According to r²SCAN, YNi5Al7 (Imm2, #44) has a ρ_calc of 5.30 g cm⁻³, a decomposition energy (negative if stable) of 60 meV per atom, an energy of cohesion of 4.65 eV atom⁻¹ and a total density of states (TDOS) at E_F of 0.32 per eV per atom.
At the r²SCAN level, Cu2GaBSe4 (I-4, #82) shows an ε_∞ (r2SCAN) of 9.01.
At the r²SCANh level, TlBi3Si6O18 (P3, #143) shows a heat of formation of -2.4 eV atom⁻¹.
According to HSE, chalcopyrite silver aluminum disulfide has a calculated smallest direct band-gap energy E_g,dir of 3.17 eV and a calculated electronic band gap E_g with SOC included of 3.16 eV. Measurements on it find a band gap of 3.13 eV (chalcopyrite) and a band gap of 3.13 eV (single crystal, room-temperature gap).
According to r²SCAN, Li3AgZn (P21/m, #11) has a heat of formation of -0.2 eV atom⁻¹.
According to HSE, langasite-type La3Ga5ZrO14 has a calculated smallest direct band-gap energy E_g,dir of 5.64 eV and a calculated electronic band gap E_g with SOC included of 5.57 eV.
At the r²SCAN level, W15CoB16 (C2, #5) shows a ρ_calc of 15.17 g cm⁻³, a decomposition energy (negative if stable) of 46 meV per atom, an energy of cohesion of 7.32 eV atom⁻¹ and a total density of states (TDOS) at E_F of 0.36 per eV per atom.
According to r²SCAN, the (120) surface of Sm2Pd5Cu5 (Pmmm) has a surface formation energy of 1.5 J/m^2.
According to r²SCAN+rVV10, LiCd2InS4 (Cm, #8) has a ΔE for the lowest-energy site swap of two unlike atoms of 0.00 eV.
At the r²SCAN+rVV10, for the best-conducting or the mean polarisation level, Sc3Sb2 (P4/nmm, #129) (wavelength: 633, thickness: 10) (remark: above a zero of ε1 at 0.84 eV that is too damped to count) shows a ħω_p of the lowest plasmon (most conductive polarisation or polarisation average) of 15.49 eV.
According to HSE, Zn2VN3 (Cmc21, #36) has a heat of formation of -0.5 eV atom⁻¹.
According to GGA-PBEsol, the Sr5Sn2Bi(101) surface (I4/mcm, #140) (remark: perhaps lowered by a distortion) has a surface formation energy of 0.6 J/m^2.